Computed values

At the PBEsol, for the best-conducting or the mean polarisation level, cubic CaAu in Pm-3m (wavelength: 633, thickness: 10) (remark: above a zero of ε1 at 2.15 eV that is too damped to count) shows an energy of the lowest plasmon for the best-conducting or the mean polarisation of 6.45 eV.
According to r2SCAN+U, orthorhombic Li2VO3 in Fddd has a calculated least direct gap of 1.50 eV.
According to r²SCAN, LaNi2 in I41/amd (remark: the magnetic order is undecided) has a magnetic moment of 0.07 μB per atom.
At the r2SCAN+rVV10 level, hexagonal InGaO3 shows a formation energy of -2.03 eV per atom.
At the r2SCAN+rVV10 level, hexagonal ScHSe in P-6m2 shows a magnetic moment of 0.00 μB per atom.
According to PBEsol, orthorhombic Cs6CdC48 in Cmmm has a volume of 13.8 Å³ per atom.
At the r2SCAN+rVV10 level, CsAs in P212121 shows a formation energy of -0.62 eV per atom.
At the r2SCAN+rVV10 level, orthorhombic RbTlCl in Pmma shows a density of 5.79 g/cm³, a cohesive energy of 2.92 eV/atom and a states at Fermi level of 0.184 per eV per atom.
At the r²SCAN level, tetragonal Zr2TcH2 in I4/mmm shows a coherence length without defects in r2SCAN of 1235 nm, a London penetration depth without defects in r2SCAN of 53 nm, a product of λ and the phonons' mean square energy in r2SCAN of 1080 meV², a logarithmic mean energy of the phonons that couple in r2SCAN of 24.0 meV and a depairing current density without defects of 3 MA/cm².
According to r²SCAN, orthorhombic NaBi3O4I2 in Amm2 has a volume of 21.6 Å³ per atom.
At the r2SCAN with spin-orbit coupling level, trigonal Ga2Sb2Te5 in P3m1 shows a spin splitting at the valence edge in r2SCAN of 0.000 meV, a Rashba coefficient of the valence edge in r2SCAN of 0.19 eV Å, a share of the valence edge's spins on one axis in r2SCAN of 50 %, an overall share of the valence edge's spins on one axis in r2SCAN of 50 % and a spin splitting at the conduction edge in r2SCAN of 0.000 meV.
According to r²SCAN, ZrICl in C2/m has a density-of-states mass of the holes of 1.99 mₑ, a holes' distance to the next band at their edge of 0.42 eV, a holes' least distance to the next band, among the states near their edge of 0.20 eV, a contrast between the electrons' and the holes' directions of 23.2 and a mean mass of the heavier carrier of 1.32 mₑ.
According to HSE06, tetragonal RbAc2GaSb2O10 in P4/mmm has a volume of 14.6 Å³ per atom.
According to r²SCAN, tetragonal Li4BeAl3 in P-4m2 has a magnetic moment of 0.00 μB per atom.
At the r2SCAN+rVV10 level, rhombohedral Li4CdP2 in R3m shows a magnetic moment of 0.00 μB per atom.
At the a constant relaxation time in r2SCAN with spin-orbit coupling level, KLi3TiSe4 in P-43m (temperature: 600, doping: 21) shows a Seebeck coefficient with 10²¹ electrons per cm³ at 600 K from the bands alone of -175 μV/K and a Seebeck coefficient with 10²¹ holes per cm³ at 600 K from the bands alone of 165 μV/K.
At the r2SCAN+rVV10 level, orthorhombic KCa2YO4 in Cmmm shows a volume of 14.7 Å³ per atom.
According to r2SCAN+rVV10, orthorhombic HgPb5Bi2 in Pmmm has a density of 11.39 g/cm³, an energy above competing phases of 23 meV/atom, a cohesive energy of 2.63 eV/atom and a states at Fermi level of 0.42 per eV per atom.
According to r2SCAN+rVV10, monoclinic Y6Cu3I25 in Cm has a density of 4.53 g/cm³, an energy above competing phases of 59 meV/atom and a cohesive energy of 3.33 eV/atom.
At the r2SCAN+D4 level, tetragonal ScPS4 in P4/nbm (remark: without LO-TO splitting) shows a highest zone-center phonon of 578 cm⁻¹.
At the r2SCAN+rVV10 level, K4CdP2 in R-3m shows a density of 2.22 g/cm³, an energy above competing phases of -46 meV/atom and a cohesive energy of 2.19 eV/atom.
At the r2SCAN, from the Fermi surface level, CaPdZn in Pnma shows a mean plasma frequency of 4.82 eV.
In experiments on CuSe2Cl (P21/c), the band gap is 1.45 eV. According to HSE06, monoclinic CuSe2Cl in P21/c has a calculated band gap of 1.54 eV.
According to r²SCAN, RuCu2Be3 in P-3m1 has a volume of 9.9 Å³ per atom.